Simulation summary

Crystal; Space group; Case; experimental value; Theory; Remark; Electron work function [eV]
(101)-oriented Cu2GeSe4 surface; No. 121; slab thickness = 4.8 Å; -; DFT (PBEsol); -; 5.65
Fe5Ni; Cmmm; (010) surface, 7.8 Å film; -; DFT (PBE); -; 4.62
(100)-oriented VMoGe4 surface; No. 11; slab thickness = 18.9 Å; -; DFT (PBEsol); -; 4.76
VTaC2; R-3m; (10-10) surface, 5.3 Å film; -; DFT-LDA; -; 4.26
NbSe2; No. 194; 2D sheet, 4-layer slab; NbSe2 (P63/mmc): work function = 5.9 eV; optB88-vdW; -; 5.75
(10-10)-oriented NiAs-type TiS surface; -; slab thickness = 5.5 Å; -; DFT-LDA; -; 4.24
(001)-oriented C49 TiSi2 surface; No. 63; slab thickness = 5.3 Å; TiSi2 (Fddd): work function = 4 eV; DFT (PBEsol); -; 4.49
GaBi; -; (110)-cut slab, ≈11 Å thick, Bi → Sb substitution at the outermost Bi sites; -; DFT (PBE); -; 4.31
(111)-oriented W surface; -; slab thickness = 3.6 Å; work function = 4.3 eV (single crystal, (111) face, thermionic emission); DFT (PBEsol); -; 4.34
InSb; -; (110)-cut slab, ≈9 Å thick, Sb → N substitution at the outermost Sb sites; -; DFT-LDA; -; 4.47
(100)-oriented NiCuAl surface; No. 44; slab thickness = 5.5 Å; -; DFT-LDA; -; 4.27
WSiC2; P3m1; (11-20) surface, 9.3 Å film; -; r2SCAN meta-GGA; -; 4.59
B2 RuTi; Pm-3m; (110) surface, 8.7 Å film; -; DFT (PBE); -; 4.57
rhombohedral GeSe; -; 2D sheet, 5-layer slab; GeSe (Pnma): work function = 5.27 eV (photoemission); rVV10; doubtful; 5.36
Se; Pbam; (110) surface, 10.9 Å film; Se (grey, P3121): work function = 5.9 eV; DFT (PBEsol); -; 4.94
(100)-oriented Ge3Si2C surface; No. 44; slab thickness = 5.5 Å; -; DFT-LDA; -; 5.11
TiMoN; P3m1; (11-20) surface, 6.0 Å film; -; DFT (PBEsol); -; 3.55
(10-10)-oriented Pd2Si surface; No. 189; slab thickness = 22.4 Å; Pd2Si (P-62m): work function = 5.1 eV; DFT (PBE); -; 4.57
(110)-oriented Li3In surface; No. 225; slab thickness = 7.0 Å; -; r2SCAN meta-GGA; -; 3.44
(010)-oriented GeSiC surface; No. 12; slab thickness = 5.1 Å; -; r2SCAN meta-GGA; -; 4.61
NiGe; R-3m; (11-20) surface, 9.8 Å film; -; PW91; -; 4.64
(001)-oriented fcc Ru surface; -; slab thickness = 3.8 Å; Ru (P63/mmc): work function = 5.52 eV ((001) face); DFT (PBEsol); -; 5.01
(100)-oriented Ta2AsP surface; No. 44; slab thickness = 6.7 Å; -; DFT (PBEsol); -; 4.82
(11-20)-oriented hexagonal MoP surface; -; slab thickness = 9.7 Å; -; DFT (PBE); -; 4.57
Cu; Fm-3m; (110) surface, 6.3 Å film; work function = 4.48 eV (single crystal, (110) face, photoelectric yield); DFT (PBE); -; 4.22
TaSTe; No. 160; 2D sheet, thickness 1 layer; -; DFT-LDA; doubtful; 4.99
1T-TiSe2; No. 164; 2D sheet, 3-layer slab; -; DFT-LDA; -; 5.49
delta-AuSn; P63/mmc; (10-10) surface, 3.8 Å film; -; r²SCAN+D3(BJ)-ATM; -; 4.45
(10-10)-oriented Ta2NbC3 surface; No. 164; slab thickness = 13.7 Å; -; r2SCAN meta-GGA; -; 4.17
NbWS4; -; neutral S vacancy (next to 1 Nb and 2 W) in a sheet, 36-atom cell; -; r2SCAN meta-GGA; -; 5.79
(100)-oriented MnP-type PtSi surface; -; slab thickness = 5.6 Å; PtSi (Pnma): work function = 5.4 eV (300 K); DFT (PBEsol); -; 5.13
Pd4GeSi; C2/m; (100) surface, 6.6 Å film; -; DFT (PBEsol); -; 4.45